Computed values

Calculations on PbSi4CGe4 (space group Imm2) with r²SCAN (remark: doubtful) yield a DOS near EF (about ±0.4 eV) of 0.133 states/eV per atom.
Calculations on sapphire (Al2O3) with DFT-LDA yield a volume of 8 Å^3/atom. As measured, it has a volume of 8.47 Å³/atom (diffraction).
Calculations on the (10-10) face of GaN (5.5 Å film) with HSE06@PBE yield an E_vac − E_CBM of 3.5 eV. Experiment gives it an electron affinity of 4.06 eV ((10-10) face, scanning tunnelling spectroscopy in vacuum).
With PET-MAD-S 1.6 (machine-learned potential), we obtain for a neutral N vacancy (next to 4 Hf and 2 Nb) in Hf3NbN4 (space group Pm-3m) (32-atom cell, from the pure elements) a ΔEf of 2.3 eV.
With PET-MAD-S 1.6 (machine-learned potential), we obtain for KLi (space group Pm-3m) a volume of 46 Å^3/atom.
Calculations on Te_Se (next to 1 Bi and 2 Sb) in BiSbSe2I2 (space group Pmn21) (1 in 8) with r²SCAN (remark: doubtful: it includes the strain energy of another functional's geometry) yield a substitution energy of 0.3 eV.
With GGA-PBE, we obtain for Si_Ga in ordered CuIn0.5Ga0.5Se2 (space group I-4) (1 in 4) a unit-cell edge length a of 5.778 angstrom, a unit cell dimension c of 11.56 angstrom, a mean dopant–neighbour distance over the 4 closest atoms of 2.450 angstrom and a relative change in volume per atom of 0.191 %.
With r²SCAN, we obtain for C_N in AlN (1 in 18) a max. atomic spin moment ms of 0.313 μ_B.
Calculations on the (100) surface of YSc4N5 (space group C2/m) (18.6 Å film) with GGA-PBE yield a computed lowest direct bandgap of 0.286 eV.
Calculations on BiNbO4 (space group Pmn21) with DFT-LDA (remark: doubtful) yield a me* of 1.02 m0.
With DFT-LDA, we obtain for a 2D form of PtS2 (space group P-3m1) (2 layers) an E_vac − E_CBM of 4.7 eV.
With GGA-PBEsol, we obtain for the (111) face of α-Fe (9.8 Å film) (remark: doubtful: it includes the strain energy of another functional's geometry) a surface energy σ of 3.1 J m⁻². When Fe (Im-3m) is measured, the mean surface energy is 1.95 J/m² (in ultra high vacuum or helium).